First-principles data

Calculations on ordered FeCo2Si0.25Ge0.75 [Pm-3m] with DFT-r2SCAN yield a lattice parameter along the a axis of 5.678 Å, a crystal density of 8.536 g/cm^3 and an avg. NN distance rNN of 2.445 Å.
With DFT-PBEsol, we obtain for Zn2Sn2BiAsSb2 [P1] (uniaxially strained by +2.4% along [001]) a lattice parameter along the a axis of 6.156 Å, a b lattice parameter of 6.208 Å, a c lattice constant of 7.816 Å, a crystal density of 6.104 g/cm^3, an avg. NN distance rNN of 2.586 Å and a shortest bond length from Sn to its first coordination sphere of 2.670 Å.
With DFT-r2SCAN, we obtain for ordered RuGe0.5Si0.5 [P2_1] (biaxially strained by +2.4% in the (010) plane) a lattice parameter along the a axis of 4.891 Å, a b lattice parameter of 4.673 Å, a c lattice constant of 4.909 Å, a crystal density of 8.966 g/cm^3, an avg. NN distance rNN of 2.412 Å and a shortest bond length from Ru to its first coordination sphere of 2.405 Å.
Calculations on Co4Ni3Cu [P2/m] with DFT-PBEsol yield a lattice parameter along the a axis of 4.291 Å, a b lattice parameter of 2.440 Å, a c lattice constant of 8.138 Å, a crystal density of 9.406 g/cm^3, an avg. NN distance rNN of 2.432 Å and a conventional unit cell angle β of 99.91 degrees.
With r²SCAN+rVV10, we obtain for GeSi2C3 [P3m1] a lattice parameter along the a axis of 2.778 Å, a c lattice constant of 10.47 Å, a crystal density of 3.913 g/cm^3 and an avg. NN distance rNN of 1.820 Å.
With DFT-r2SCAN, we obtain for Sc4RuIr [I422] (at 4 GPa) a lattice parameter along the a axis of 6.295 Å, a c lattice constant of 5.838 Å, a crystal density of 6.793 g/cm^3, an avg. NN distance rNN of 2.736 Å and a mean distance d_avg of the 10 nearest atoms from the Ir site of 2.773 Å.
With DFT-r2SCAN, we obtain for SnCd3Se4 [I4/mmm] (biaxially strained by -3% in the (001) plane) a lattice parameter along the a axis of 5.609 Å, a c lattice constant of 11.73 Å, a crystal density of 6.948 g/cm^3, an avg. NN distance rNN of 2.805 Å, a shortest bond length from Cd to its first coordination sphere of 2.804 Å and a maximum first-shell bond length around cadmium of 2.932 Å.
With DFT-PBEsol, we obtain for MnFe2Al3 [Cmmm] (at p = 2 GPa) a lattice parameter along the a axis of 4.006 Å, a b lattice parameter of 12.10 Å, a c lattice constant of 2.906 Å, a crystal density of 5.836 g/cm^3, an avg. NN distance rNN of 2.451 Å and a shortest bond length from Mn to its first coordination sphere of 2.474 Å.
As measured, C17H15NO4 (P1) has a = 6.472, b = 7.728, c = 7.996 Å (single crystal, 293.15 K, single-crystal X-ray diffraction, on the paper's own axes). With rVV10, we obtain for C17H15NO4 [P1] (biaxially strained by +2% in the (001) plane) a lattice parameter along the a axis of 6.249 Å, a b lattice parameter of 7.726 Å, a c lattice constant of 7.736 Å, a crystal density of 1.426 g/cm^3, an avg. NN distance rNN of 1.131 Å and a shortest bond length from C to its first coordination sphere of 1.087 Å.
Calculations on Cu2FeAlO4 [P-3m1] with DFT-r2SCAN yield a lattice parameter along the a axis of 2.866 Å, a c lattice constant of 11.41 Å, a crystal density of 5.603 g/cm^3 and an avg. NN distance rNN of 1.867 Å.
As measured, PdS2 (Pbca) at ambient pressure has a density of 4.91 g/cm³. With DFT-r2SCAN, we obtain for pyrite-type palladium disulfide (at p = 4 GPa) a lattice parameter along the a axis of 5.855 Å, a crystal density of 5.645 g/cm^3, an avg. NN distance rNN of 2.173 Å and a mean distance d_avg of the 4 nearest atoms from the S site of 2.368 Å.
Calculations on MnPd8 [I4/mmm] (biaxially strained by -0.5% in the (110) plane) with DFT-r2SCAN yield a lattice parameter along the a axis of 8.306 Å, a c lattice constant of 3.877 Å, a crystal density of 11.25 g/cm^3, an avg. NN distance rNN of 2.734 Å, a shortest bond length from Pd to its first coordination sphere of 2.728 Å and a maximum first-shell bond length around palladium of 2.803 Å.